Task: estimate the HSE06 result for VTi2CN2 in I4mm (at 8 gigapascals).
Answer: volume 9.0 Å³/atom

Task: estimate the MS1 result for In5NAs2Sb2 in R3m.
Answer: volume 28.4 Å³/atom

Task: estimate the r2SCAN result for Au2AgCo3Sb6 in R-3.
Answer: volume 19.9 Å³/atom

In the lab, Zr2CuSb3 (P-4m2) shows a volume of 22.51 Å³/atom (diffraction).
Q: What does SCAN+rVV10 give for Zr2CuSb3 in P-4m2?
A: The volume is 21.6 Å³/atom.

Q: What does r2SCAN+D3(BJ) give for CdClI in P2/m?
A: The volume is 30.5 Å³/atom.

Task: estimate the HSE06 result for Hg4Mg2Se5S in P1.
Answer: volume 27.8 Å³/atom

Task: estimate the r2SCAN result for Ti4InPbN2 in P-6m2 (-1.2% biaxial strain in the (0001) plane).
Answer: volume 14.7 Å³/atom

Task: estimate the PET-OMAD-S (machine-learned potential) result for PtV3B4 in Pmmm (+1.5% biaxial strain parallel to (001)).
Answer: volume 9.4 Å³/atom

Task: estimate the PBEsol+U+D3(BJ) result for ZnSc2LuN in P4/mmm.
Answer: volume 16.8 Å³/atom

Task: estimate the r2SCAN result for RhZnTe in F-43m.
Answer: volume 19.2 Å³/atom

Measurements on NdRbS2 (R-3m) find a volume of 29.06 Å³/atom (293 K, diffraction).
Task: estimate the PBEsol result for NdRbS2 in R-3m.
Answer: volume 28.0 Å³/atom

Task: estimate the PBEsol result for ordered Sc2Ni3Si0.5Ge0.5 in P-3m1 (ε_[11-20] = +0.8%, uniaxial).
Answer: volume 13.7 Å³/atom

Q: What does PBEsol give for CaCuF6 in C2/m?
A: The volume is 11.7 Å³/atom.

Task: estimate the PET-OMat-S (machine-learned potential) result for ordered Pd5AuSe0.5S0.5 in I4/mmm.
Answer: volume 16.3 Å³/atom

Task: estimate the r2SCAN result for FePd4Mg5 in P4/mmm.
Answer: volume 15.7 Å³/atom

Task: estimate the PBEsol result for Cu3IrTa4 in Pmmm.
Answer: volume 14.8 Å³/atom

Q: What does r2SCAN give for RhNi4 in I4/mmm?
A: The volume is 11.3 Å³/atom.

Task: estimate the rigid-ion Morse (force field) result for Ba2Al2O5 in P4/mmm.
Answer: volume 13.4 Å³/atom

In experiments on AuTi (Pm-3m) at ambient pressure, the volume is 17.23 Å³/atom (diffraction).
Q: What does AM05 give for B2 AuTi (at 2.5 gigapascals) (remark: doubtful)?
A: The volume is 16.4 Å³/atom.

Experiment gives PdCd (P4/mmm) a volume of 16.64 Å³/atom (diffraction).
Task: estimate the PET-MAD-S 1.6 (machine-learned potential) result for PdCd in Pm-3m.
Answer: volume 16.8 Å³/atom

Q: What does PET-OMat-S (machine-learned potential) give for MgZnMo2N4 in P-3m1?
A: The volume is 10.0 Å³/atom.

Task: estimate the LDA result for TiSiO4 (titanium orthosilicate) in Cmmm.
Answer: volume 9.0 Å³/atom

Q: What does PET-OMAD-S (machine-learned potential) give for In3CuAg12 in P4/mmm?
A: The volume is 17.1 Å³/atom.

Task: estimate the r2SCAN result for HgSrKSb in P-43m.
Answer: volume 34.0 Å³/atom

Task: estimate the r2SCAN result for PbGe4SiN8 in I-4.
Answer: volume 11.9 Å³/atom

Task: estimate the r2SCAN result for CuZnGaSe3 in Cm.
Answer: volume 22.3 Å³/atom

Task: estimate the PBEsol result for K2RbTlCl4 in P2/m.
Answer: volume 31.9 Å³/atom

Task: estimate the MACE-MPA-0+D3(BJ) (machine-learned potential) result for MoSe2 (molybdenum diselenide) in P-6m2 (at 1 gigapascals).
Answer: volume 20.3 Å³/atom

Q: What does PET-OMat-S (machine-learned potential) give for Cu3Cr in Pmmn (+2% biaxial strain parallel to (001))?
A: The volume is 12.9 Å³/atom.

Q: What does PET-OMat-S (machine-learned potential) give for W3Ta2N5 in Amm2?
A: The volume is 10.6 Å³/atom.

Task: estimate the r2SCAN result for ScIn2AlGaN5 in Cm.
Answer: volume 13.3 Å³/atom

Q: What does r2SCAN give for MgLi2F4 in Cmmm?
A: The volume is 9.9 Å³/atom.